DFT results

DFT-PBEsol predicts that tetragonal MnIr4CuCd2 (space group P4/mmm) (remark: doubtful: it relaxed to a cell whose proportions differ from the given one's by over 8%) has a volume per atom of 14.7 Å³/atom.

DFT-PBEsol gives tetragonal BaHfN2 (space group P4/nmm) a volume per atom of 17.5 Å³/atom.

DFT (r2SCAN) gives monoclinic Lu2Mo2C3 (space group C2/m) (-0.75% biaxial strain parallel to (001)) a volume per atom of 14.0 Å³/atom.

DFT-PBEsol gives monoclinic La7YO12 (space group Pm) a volume per atom of 15.1 Å³/atom.

N12 predicts that tetragonal Fe7Ni (space group I4/mmm) has a volume per atom of 11.0 Å³/atom.

PET-OMat-S (machine-learned potential) gives cubic SrPd5 (space group F-43m) a volume per atom of 18.5 Å³/atom. As measured, SrPd5 (P6/mmm) has a volume of 18.37 Å³/atom (diffraction).

rev-vdW-DF2 predicts that hexagonal SbCl5 (space group P63/mmc) (under 0.5 GPa pressure) has a volume per atom of 30.0 Å³/atom. Measurements on SbCl5 (P63/mmc) at ambient pressure find a volume of 31.50 Å³/atom (diffraction).

DFT (r2SCAN) predicts that cubic Mo3Rh (space group Pm-3n) (-0.75% biaxial strain parallel to (110)) has a volume per atom of 15.1 Å³/atom.

DFT (r2SCAN) gives tetragonal Ti5Te4 (space group I4/m) (under 1.5 GPa pressure) a volume per atom of 21.3 Å³/atom. Measurements on Ti5Te4 (I4/m) at ambient pressure find a volume of 21.65 Å³/atom (diffraction).

DFT (r2SCAN) gives monoclinic In4SiS4 (space group Cc) a volume per atom of 25.9 Å³/atom.

PET-OMat-S (machine-learned potential) gives Z phase (NbCrN) (-0.8% biaxial strain parallel to (100)) a volume per atom of 11.3 Å³/atom. As measured, unstrained NbCrN (P4/nmm) has a volume of 11.36 Å³/atom (diffraction).

MACE-MPA-0 (machine-learned potential) predicts that rhombohedral Mg4PdHg2 (space group R-3m) has a volume per atom of 21.0 Å³/atom.

DFT (LDA) predicts that InAl3SbAs3 (space group P3m1) has a volume per atom of 25.0 Å³/atom.

DFT-PBEsol predicts that cubic In7Te (space group Fm-3m) (uniaxial strain ∥ [110]: +1.5%) (remark: doubtful: the k-mesh, or the interpolation on it, may be too coarse) has a volume per atom of 26.8 Å³/atom.

DFT (r2SCAN) predicts that PdSi (space group Pm-3m) has a volume per atom of 14.0 Å³/atom. Measurements on PdSi (Pnma) find a volume of 14.51 Å³/atom (diffraction).

DFT (r2SCAN) predicts that tetragonal Cu3SbSe4 (space group I-42m) (uniaxial strain ∥ [001]: +2%) has a volume per atom of 22.7 Å³/atom. As measured, unstrained Cu3SbSe4 (I-42m) has a volume of 22.59 Å³/atom (diffraction).

DFT-PBEsol gives rhombohedral Al4B3P3As4 (space group R3m) a volume per atom of 17.8 Å³/atom.

DFT (r2SCAN) gives Ni3Au2AgIn2 (space group Amm2) a volume per atom of 15.6 Å³/atom.

DFT-PBEsol gives monoclinic Cd4Zn6TeS3Se6 (space group Pm) a volume per atom of 24.2 Å³/atom.

MACE-MPA-0 (machine-learned potential) gives MgCoIrSn (space group F-43m) (+3% biaxial strain in the (110) plane) a volume per atom of 15.9 Å³/atom.

BEEF-vdW predicts that tetragonal Hf5Bi4 (space group I4/m) has a volume per atom of 26.3 Å³/atom.

DFT (r2SCAN) gives orthorhombic Ta2TiMo9 (space group Immm) a volume per atom of 16.0 Å³/atom.

PET-OMAD-S (machine-learned potential) gives orthorhombic B8P6SbAs (space group Amm2) (uniaxial strain ∥ [001]: -1.2%) a volume per atom of 12.4 Å³/atom.

DFT (r2SCAN) gives orthorhombic Mo3V (space group Cmcm) a volume per atom of 15.1 Å³/atom.

DFT-PBEsol predicts that rhombohedral In4AlP4Sb (space group R3m) (uniaxial strain ∥ [0001]: -1%) has a volume per atom of 25.9 Å³/atom.

DFT-PBEsol gives monoclinic Ga3B5N6Sb2 (space group Pm) (under 2.5 GPa pressure) a volume per atom of 12.0 Å³/atom.

DFT (LDA) gives orthorhombic CoNi (space group Pmma) a volume per atom of 10.0 Å³/atom.

PET-OMAD-S (machine-learned potential) gives tetragonal BaSr2Ti3O9 (space group P4/mmm) (+0.5% biaxial strain parallel to (100)) a volume per atom of 12.1 Å³/atom.

DFT (r2SCAN) predicts that orthorhombic MoCu (space group Pnma) has a volume per atom of 13.6 Å³/atom.

DFT (r2SCAN) gives Mo3Pt5 (space group Pbam) a volume per atom of 15.2 Å³/atom.

MACE-MPA-0 (machine-learned potential) predicts that monoclinic MgSnP2O8 (space group C2/m) has a volume per atom of 12.0 Å³/atom.

MS-B86bl gives cubic Mo3Mg (space group Pm-3n) a volume per atom of 15.8 Å³/atom.